| formula | symmetry | system | theory | result | measured |
|---|---|---|---|---|---|
| MnGe | P213 | - | HISS | calculated band-gap energy 0.00 eV | band gap 0 eV (a metal, no gap) |
| L12 Pd₃Ti | - | -1.5% uniaxial strain along [111] | GGA-PBEsol | frequency of the lowest Γ-point optical mode (negative values denote imaginary frequencies) 142.1 cm^-1 | - |